{"compound": "MoNb2Si6", "space_group": "No. 21", "method": "PET-OMat-S (machine-learned potential)", "average volume per atom [Å³/atom]": 14.4}
{"compound": "RbBF4", "space_group": "Cmcm", "experiment": "RbBF4 (Pnma): volume = 15.61 Å³/atom (diffraction)", "method": "r2SCAN", "average volume per atom [Å³/atom]": 18.0}
{"compound": "HfZrTiGeO8", "space_group": "P222", "method": "r2SCAN+rVV10", "average volume per atom [Å³/atom]": 10.3}
{"compound": "MgScAlO4", "space_group": "R3m", "method": "SevenNet-l3i5 (machine-learned potential)", "average volume per atom [Å³/atom]": 11.1}
{"compound": "AgF (silver fluoride)", "space_group": "No. 139", "experiment": "AgF (Fm-3m): volume = 14.89 Å³/atom (diffraction)", "method": "PBE", "average volume per atom [Å³/atom]": 15.9}
{"compound": "La4N3H3", "space_group": "P2/m", "method": "PET-OMAD-S (machine-learned potential)", "average volume per atom [Å³/atom]": 16.4}
{"compound": "Se", "space_group": "Pm-3m", "experiment": "Se (P21/c): volume = 29.25 Å³/atom (150 K, diffraction)", "method": "PBEsol", "average volume per atom [Å³/atom]": 21.7}
{"compound": "Al (aluminum)", "space_group": "No. 225", "experiment": "volume = 16.60 Å³/atom (diffraction)", "method": "LDA", "average volume per atom [Å³/atom]": 15.8}